Computed values

Q: What does DFT-HSE06 give for ZrTi3Co2Ni2Ge4 [Pm, No. 6] (at 4.5 gigapascals)?
A: The computed band gap Eg is 0.00 eV.

Task: estimate the PBEsol+DMFT result for MgRhF6 [R-3, No. 148].
Answer: computed band gap Eg 0.93 eV

Task: estimate the DFT-PBEsol result for Li2Ta2SeS3 [P3m1, No. 156].
Answer: computed band gap Eg 0.66 eV

Q: What does DFT-HSE06 give for Y2SiCrO8 [I-4, No. 82]?
A: The computed band gap Eg is 1.97 eV.

Q: What does DFT-r2SCAN give for Hf2ZrO [Cc, No. 9]?
A: The computed band gap Eg is 0.00 eV.

Task: estimate the PBEsol+DMFT result for Heusler MnCo2Ge ((001)-plane biaxial strain: -1.5%).
Answer: computed band gap Eg 0.00 eV
Measurements on unstrained MnCo2Ge (L21 Heusler, Fm-3m) find a band gap of 0 eV (metallic, no gap).

Q: What does DFT-HSE06 give for Sc6As4TeS [C2/m, No. 12] (uniaxial [001] strain of -1%)?
A: The computed band gap Eg is 0.00 eV.

Task: estimate the DFT-HSE06 result for MnB2 [P6/mmm, No. 191] (uniaxial [0001] strain of +2.4%, laterally clamped).
Answer: computed band gap Eg 0.00 eV
Experimentally, unstrained MnB2 (P6/mmm) has a band gap of 0 eV (a metal, no gap).

Q: What does DFT (LDA) give for CoNiGa2 [Pm]?
A: The computed band gap Eg is 0.00 eV.

Q: What does GW (G0W0@HSE06) give for MgGeN2 [Cm, No. 8]?
A: The computed band gap Eg is 3.43 eV.
Experiment gives MgGeN2 (Pna21) a band gap of 4.28 eV (film, optical transmittance).

Task: estimate the DFT-PBEsol result for Ca2Zn2GeSn [P-6m2].
Answer: computed band gap Eg 0.00 eV

Q: What does HISS give for ZrCo5Al2 [R-3m, No. 166]?
A: The computed band gap Eg is 0.00 eV.

Q: What does DFT-PBEsol give for TaPdHg2 [P4/mmm, No. 123]?
A: The computed band gap Eg is 0.00 eV.

Q: What does DFT-HSE06 give for Fe3B [I-42m, No. 121] ((100)-plane biaxial strain: -1.2%)?
A: The computed band gap Eg is 0.00 eV.

Q: What does DFT-PBEsol give for MgTa2O6 [P42/mnm, No. 136] ((001)-plane biaxial strain: -4.5%)?
A: The computed band gap Eg is 3.18 eV.
When unstrained MgTa2O6 (P42/mnm) is measured, the band gap is 4.28 eV (absorption edge in optical transmission).

Task: estimate the DFT-HSE06 result for HgTlN3O6 [R3].
Answer: computed band gap Eg 2.68 eV